| Compound | Space group | Case | expt. | Functional | Remark | Result |
|---|---|---|---|---|---|---|
| F4 Rb2 V1 | I4/mmm | (001) plane strained biaxially by -0.5% | - | DFT-PBEsol | - | volume 17 Å³/atom |
| ordered HgS0.875Se0.125 | P3m1 | - | - | DFT-PBEsol | - | volume 26 Å³/atom |
| ordered BaSe0.25Te0.75 | Pmmm | (001) plane strained biaxially by -2.4% | - | DFT-PBEsol | - | energy relative to the unstrained cell 9.606 meV/atom; mean in-plane stress, positive in tension -1.656 GPa |
| Pd1 Rb2 Te2 | Immm | - | - | DFT-PBEsol | without LO-TO splitting | highest zone-center phonon 202 cm-1 |
| Ba1 In2 | Imma | (001) plane strained biaxially by -1.5% | - | hybrid DFT (HSE06) | - | computed band gap 0.0 eV |
| ordered Sc0.5In0.25Ga0.25N | P3m1 | +1.6% axial strain along [0001] at fixed cross-section | - | GW (G₀W₀@r2SCAN) | - | computed band gap 2.4 eV |
| Co1 Ni1 Ti1 | Imma | - | - | EAM (force field) | - | highest zone-centre vibration of the computed cell 408.8 cm⁻¹ |
| ZnO (zinc oxide) | P3m1 | - | ZnO (P63mc): volume = 11.90 Å³/atom (293 K, diffraction) | DFT-PBEsol | - | volume 12 Å³/atom |
| CoSbS4 | C2/m | - | - | LMBJ | - | hole mass (harmonic mean over directions) 0.776 m_e |
| TiIrCoIn | F-43m | - | - | DFT-PBEsol | - | volume 15 Å³/atom |
| Al3 Pd2 Y1 | P6/mmm | (10-10) plane strained biaxially by +3% | - | DFT (r2SCAN) | - | volume 18 Å³/atom |
| ScGaN2 | R-3m | +2% uniaxial strain along [0001] | - | DFT (r2SCAN) | - | mean lattice thermal conductivity at 300 K 9.565 W/(m K); lattice thermal conductivity across the c axis at 300 K 10.30 W/(m K); lattice thermal conductivity along the c axis at 300 K 8.099 W/(m K); mean lattice thermal conductivity at 300 K with a single isotope of each element 9.606 W/(m K) |
| Al1 Au1 O2 | Pna21 | - | - | MACE-MPA-0 (machine-learned potential) | - | shear modulus (Hill average) 32.73 GPa; Young's modulus (Hill average) 88.83 GPa; Poisson's ratio (Hill average) 0.357; longitudinal speed of sound in a polycrystal 4.463 km/s; transverse speed of sound in a polycrystal 2.105 km/s; elastic Debye temperature 290.0 K |
| C1 Ru1 Zr1 | P-62m | - | - | DFT-PBEsol | - | volume 12 Å³/atom |
| Cu3 Ir1 Pt2 | P4/mmm | - | - | DFT-PBEsol | - | resistivity at 300 K 15 μΩ cm |
| ordered Si0.5Sn0.5 | Cm | - | - | hybrid DFT (HSE06) | doubtful | computed band gap 0.3 eV |
| Zr6Ag3Al2In | Cmmm | - | - | WC | - | density of states within about 0.4 eV of the Fermi level 0.772 states/eV per atom |
| Ge1 Si11 | P-4m2 | - | - | PET-OMat-S (machine-learned potential) | - | lowest optical phonon at the zone centre (negative if imaginary) 86.80 cm⁻¹; mean lattice thermal conductivity at 300 K 65.75 W/(m K); lattice thermal conductivity across the c axis at 300 K 77.77 W/(m K); lattice thermal conductivity along the c axis at 300 K 41.71 W/(m K); mean lattice thermal conductivity at 300 K with a single isotope of each element 71.15 W/(m K) |
| Ge4 Pb1 Si4 Sn3 | P1 | - | - | MACE-MPA-0 (machine-learned potential) | - | bulk modulus 55 GPa |
| PbSe2 | I4/mcm | +1.5% uniaxial strain along [100] | - | DFT (r2SCAN) | doubtful: the gap is so narrow that the bands may be crossed or inverted | computed smallest direct gap 0.499 eV |
| Bi1 In2 P1 | I-42d | - | - | DFT (r2SCAN) | - | volume 31 Å³/atom |
| Ga3Al2P2Sb3 | R3m | - | - | HISS | - | computed band gap 1.1 eV |
| ordered Hg0.4Zn0.6Se0.8Te0.2 | R3m | - | - | Stillinger-Weber (force field) | - | shear modulus (Hill average) 25.19 GPa; Young's modulus (Hill average) 66.77 GPa; elastic constant C11 106.5 GPa; elastic constant C12 49.94 GPa; elastic constant C13 41.53 GPa; elastic constant C33 95.97 GPa |
| BaCaNi | P21/m | -1% uniaxial strain along [100] | - | DFT-PBEsol | - | volume 33 Å³/atom |
| Cd1 Cu1 In1 Mg1 Se4 | Cm | - | - | DFT-PBEsol | - | volume 26 Å³/atom |
| ordered K0.5Li0.5AlSi | P4mm | - | - | MACE-MPA-0 (machine-learned potential) | - | formation energy -0.1 eV/atom |
| Al1 In2 La3 | P-3m1 | - | - | MACE-MPA-0 (machine-learned potential) | - | lowest optical phonon at the zone centre (negative if imaginary) 54.27 cm⁻¹ |
| Mo2 N4 Ta1 W1 | P-3m1 | P = 3 GPa | - | DFT (r2SCAN) | - | lattice constant a 2.846 Å; lattice constant c 11.53 Å; density 12.58 g/cm³; mean distance to the nearest neighbour 2.167 Å; shortest distance from Ta to its first shell of neighbours 2.240 Å; longest distance from Ta to its first shell of neighbours 2.240 Å |
| BaSrZnMoO6 | F-43m | - | - | DFT (r2SCAN) | - | electron effective mass 1.57 m_e |
| ordered LiNi2As1.5P0.5 | Amm2 | - | - | DFT (LDA) | doubtful: it includes the strain energy of another functional's geometry | energy of mixing from LiNi2P2 and LiNi2As2 in the I4/mmm structure 6.223 meV/atom |
| Fe5 Mn1 P1 | P4/mmm | - | - | DFT-PBEsol | doubtful; without LO-TO splitting | highest zone-center phonon 423 cm-1 |
| wolframite-type ScNbO4 | P2/c | - | optical gap = 4.8 eV (from a fit with excitons, not a Tauc plot, at room temperature, by diffuse reflectance, on a powder) | HSEsol+SOC | - | computed band gap 5.1 eV |